DFT results

At the PBE+D3 level, rhombohedral In4Ga3P7 (space group R3m, no. 160) (remark: doubtful: it includes the strain energy of another functional's geometry) shows a ΔEf of -0.30 eV per atom.
According to vdW-DF2, tetragonal AlTaO4 (space group I-4m2, no. 119) has a ΔEf of -3.20 eV per atom.
At the PBEsol level, trigonal TiSi2C3 (space group P3m1, no. 156) shows an atomic volume of 10.7 Å³ per atom.
At the PBEsol level, PtPb4 (space group P4/nbm) shows an atomic volume of 26.5 Å³ per atom. Experimentally, it has a volume of 26.55 Å³/atom (diffraction).
At the PBE level, cubic Zr3Hf (space group Pm-3m, no. 221) (remark: without LO-TO splitting) shows a highest-frequency Γ mode without LO–TO splitting of 169 1/cm.
At the PBEsol level, wurtzite HgTe (space group P63mc) (on the lattice of CdTe) shows a B0 of 44 GPa. Experimentally, unstrained HgTe (4-coordinated) has a bulk modulus of 42.3 GPa.
According to PBEsol, orthorhombic VW3 (space group Cmmm, no. 65) has a cell parameter a of 3.112 Å, a length of lattice vector b of 4.435 Å, a c lattice constant of 8.720 Å, a volumetric mass density of 16.62 g/cm3, a ⟨dNN⟩ of 2.649 Å and a smallest first-neighbour distance of tungsten of 2.629 Å.
At the PBE0@PBE level, trigonal In2GaN3 (space group P-3m1, no. 164) (+0.75% biaxial strain in the (10-10) plane) shows a calculated band gap Eg of 2.18 eV.
At the HSE06 level, AlN shows a calculated Eg^dir of 5.438 eV. Experiment gives AlN (P63mc) a band gap of 6.3 eV (wurtzite, 298 K).
At the PBEsol level, cubic InAs (space group Pa-3, no. 205) shows a lowest optical-branch frequency at the BZ center (negative for an imaginary mode) of 40.75 1/cm.
At the LDA level, trigonal CuBiSbCl (space group P3m1, no. 156) shows a calculated Eg^dir of 0.707 eV.
At the PBEsol level, orthorhombic Sn9Si3O16 (space group C222, no. 21) (remark: doubtful) shows an average electron effective mass of 0.47 m0.
At the PBE level, monoclinic PbWO5 (space group Pc, no. 7) (remark: doubtful: the gap is so narrow that the bands may be inverted) shows a directionally averaged hole effective mass (harmonic mean) of 2.027 m0.
According to PBE, orthorhombic La2YAl3O9 (space group Cmmm, no. 65) (+3% biaxial strain in the (001) plane, other dimensions held) has a ⟨dNN⟩ of 2.076 Å, a smallest first-neighbour distance of aluminum of 1.889 Å and a longest Al bond length in the first coordination shell of 1.967 Å.
At the MACE-MPA-0 (machine-learned potential) level, trigonal Ga7InP8 (space group P3m1, no. 156) shows an atomic volume of 21.7 Å³ per atom.
At the r2SCAN+rVV10 level, β-quartz SiO2 shows an atomic volume of 13.6 Å³ per atom. When SiO2 (P6422) is measured, the volume is 13.23 Å³/atom (diffraction).
According to PET-OMat-S (machine-learned potential), hexagonal ZnTe (space group P63/mmc, no. 194) has an atomic volume of 24.2 Å³ per atom. In experiments on ZnTe (F-43m), the volume is 28.22 Å³/atom (diffraction).
According to PET-MAD-S 1.6 (machine-learned potential), trigonal YGa2N3 (space group P-3m1, no. 164) (remark: without LO-TO splitting) has a highest-frequency Γ mode without LO–TO splitting of 664 1/cm.
According to PBEsol, rhombohedral Zn2SnSiO6 (space group R3, no. 146) has a directionally averaged hole effective mass (harmonic mean) of 2.801 m0.
At the PBEsol level, monoclinic C7Sn (space group Cm, no. 8) shows a ΔEf of 0.71 eV per atom.
According to LDA, orthorhombic CSiO4 (space group Imm2, no. 44) (at 7.5 GPa) has an average electron effective mass of 1.06 m0.
At the LDA (VWN) level, Ti2CrN3 (space group P-3m1) shows an electronic DOS in a window of about ±0.2 eV centered on the Fermi energy of 0.525 states/eV per atom, a DOS spin polarization near EF of 19.45 % and a highest spin magnetic moment among all atomic sites of 1.782 μ_B.
According to AM05, orthorhombic CsO (space group Immm, no. 71) (+2% biaxial strain in the (100) plane, other dimensions held) has a calculated band gap Eg of 1.83 eV.
According to WC, cubic CuMnSb (space group F-43m, no. 216) (remark: not the ground state) has a net magnetization of 1.43 μ_B/atom.